cubic PbAuSb in No. 216
functional: PET-OMat-S (machine-learned potential)
polycrystalline longitudinal elastic wave velocity v_l: 2.502 km/s
transverse acoustic velocity v_T in polycrystalline form: 0.828 km/s
elastic-constant Debye temperature T_D: 92.28 K

tetragonal SnCuSb2 in No. 122
functional: WC
electronic density of states near the Fermi level (within about 0.2 eV): 0.524 states/eV per atom

Ni3Cu2Co2 in C2/m
functional: MS1
electronic density of states near the Fermi level (within about 0.2 eV): 0.587 states/eV per atom
spin polarization near the Fermi level: -44.89 %
maximum site-projected spin moment: 1.926 Bohr magnetons

orthorhombic Al2GaIn3P6 in No. 21
functional: GW (G0W0@HSE06)
computed energy gap: 2.21 eV

β-lithium nitride, +3% shear, axes [11-20] and [1-100]
functional: DFT-LDA
electron effective mass m*: 0.32 m0

Mo7Ni3 in C2/m
functional: GGA-PBEsol
mean distance d_avg of the 12 nearest atoms from the Mo site: 2.699 Å

orthorhombic ZnCdTe2 in No. 33
functional: HSE
computed energy gap: 1.82 eV

cubic Cu9NTe3 in No. 221
functional: PET-MAD-S 1.6 (machine-learned potential)
polycrystalline longitudinal elastic wave velocity v_l: 3.664 km/s
transverse acoustic velocity v_T in polycrystalline form: 1.238 km/s
elastic-constant Debye temperature T_D: 167.2 K

Sc3Al in Pm-3m, on the lattice of Sc3Sn
functional: SCAN
electronic density of states near the Fermi level (within about 0.2 eV): 1.514 states/eV per atom
Fermi-surface average of v_F: 2.291 10⁵ m/s

tetragonal CrLiNaO4 in No. 82
functional: PBEsol+U
cell volume per atom: 14.9 Å³/atom

tetragonal Ni3P2 in No. 115
functional: r²SCAN
electronic density of states near the Fermi level (within about 0.2 eV): 0.717 states/eV per atom

trigonal Cd4Mg4S7Se in No. 156, fixed Mg4Zn4S7Se cell
functional: GLLB-SC
electron effective mass m*: 0.25 m0

HfPd2Se6 in C2/m
functional: HSE
computed direct band gap: 1.028 eV

monoclinic Al5InP2As4 in No. 8
functional: r²SCAN
remark: doubtful
electron effective mass m*: 0.33 m0

Cr3Os in Pm-3n
functional: HSE
remark: doubtful: the average over energy may be far from the value at the Fermi level itself, and can even change the other way
electronic density of states near the Fermi level (within about 0.2 eV): 0.719 states/eV per atom

orthorhombic MoP2 (molybdenum diphosphide) in No. 36, uniaxial strain ε = +1.5% along [100]
functional: HSE
computed energy gap: 0.00 eV
experiment: unstrained MoP2 (orthorhombic Cmc21): band gap 0 eV (metallic, no gap)